Simulation summary

crystal & symmetry & case & functional & remark & result & lab value \\
\hline
Ni₅Au₂Sn & I4/mmm & - & HSE06 & - & computed electronic band gap 0.00 eV & - \\
Pb₅ZnSe₆ & C2/m & +1% uniaxial strain parallel to [001] & PET-OMAD-S (machine-learned potential) & - & elastic strain energy 0.352 meV atom⁻¹; uniaxial normal stress (compression negative) 0.415 GPa & - \\
Pt₂BiSbAs₂ & P2₁ & - & HSE06 & - & computed electronic band gap 0.00 eV & - \\
CoPd4In & Cmmm & on the lattice of AuPd4In & r²SCAN+rVV10 & - & DOS near EF (about ±0.2 eV) 0.381 states/eV per atom; spin polarization near EF -13.22 %; largest single-site spin moment (m_max) 2.266 Bohr magnetons & - \\
Cd3PbSeTe3 & P3m1 & - & LDA & - & electron band mass 0.29 m_0 & - \\
Ga₃Al₃P₄N₂ & P3m1 & - & PBEsol & - & formation enthalpy -0.45 eV/atom & - \\
LiHfRh4Zn2 & P4/mmm & - & PBEsol & - & DOS near EF (about ±0.2 eV) 0.543 states/eV per atom & - \\
Fe2AlB2 & Cmmm & - & PBEsol & - & average volume per atom 8.9 Å^3/atom & volume 9.28 Å³/atom (diffraction) \\
C₁₂H₄F₄Cl₂Se₂ & P-1 & - & r²SCAN+D3(BJ) & doubtful & hole effective mass (harmonic mean over directions) 1.034 m_0 & - \\
KTcCl₆ & R-3m & under +3.38% shear between [1-100] and [11-20] & GAM & - & DOS near EF (about ±0.2 eV) 1.407 states/eV per atom & - \\
Co₅Al₄ & I4/mmm & - & PET-OMat-S (machine-learned potential) & - & c44 109.2 GPa; ν_VRH 0.314; polycrystalline P-wave velocity 6.092 km s⁻¹; aggregate shear-wave velocity VS 3.173 km s⁻¹; Debye temperature from elastic constants 460.0 K & - \\
TiFeN & P4/nmm & AFM ↑↑↓↓ & r2SCAN & - & computed electronic band gap 0.00 eV & - \\
RuSi & Fm-3m & - & RPA@r²SCAN & - & relative energy vs. the P4/nmm polymorph 560.5 meV atom⁻¹ & - \\
TlMgBiI6 & P312 & - & MACE-MPA-0 (machine-learned potential) & - & modulus of rigidity (Hill average) 4.59 GPa; Hill-averaged Young's modulus 12.11 GPa; c11 23.02 GPa; c12 11.36 GPa; c13 7.24 GPa; c33 11.43 GPa & - \\
V₂CrS₄Se₂ & P3m1 & - & r²SCAN+rVV10 & doubtful: it includes the strain energy of another functional's geometry & formation enthalpy -0.87 eV/atom & - \\
Ru₃IrGa₄ & R-3m & - & SevenNet-l3i5 (machine-learned potential) & - & formation enthalpy -0.36 eV/atom & - \\